Computed values

SrLaAsTe [R3m] / r²SCAN+rVV10 / atomic volume 33.0 A^3/atom
Rb₃Fe₂O₆ [Pm] / r²SCAN+U / atomic volume 18.3 A^3/atom
spinel ZnSc₂Se₄ / r²SCAN+rVV10 / atomic volume 23.5 A^3/atom
K2Li2GeS4 [C222] / HSE06 / atomic volume 24.6 A^3/atom
dolomite-type MgSn(BO₃)₂ / PBE0 / atomic volume 9.6 A^3/atom [measured: volume = 9.55 Å³/atom (diffraction)]
Li₇Si₃ [C2/m] / PBE / atomic volume 14.9 A^3/atom
KSrBiF₆ [P6̄] / HSE06 / atomic volume 14.9 A^3/atom
Cs₂Cu₂Cl₅ [P4/mmm] / r²SCAN+rVV10 / atomic volume 26.1 A^3/atom
GaMoO₃ [R3̄] / r²SCAN+U+rVV10 / atomic volume 10.7 A^3/atom
Cs₅GdO₄ [R3] / PBE / atomic volume 33.1 A^3/atom
Be₃BC [R3̄m] / r²SCAN+rVV10 / atomic volume 6.8 A^3/atom
MoClF₂ [P4₂/mnm] / r²SCAN+U / atomic volume 16.9 A^3/atom
Rb₂KFeF₅ [Pccn] / r²SCAN+U / atomic volume 19.4 A^3/atom
half-Heusler TaIrSn / r2SCAN / atomic volume 19.8 A^3/atom
rock-salt LaAs [Fm-3m] / r2SCAN / atomic volume 29.8 A^3/atom [measured: volume = 28.72 Å³/atom (diffraction)]
Sc₃Os₃Cu₂Be [C2/m] / r2SCAN / atomic volume 15.4 A^3/atom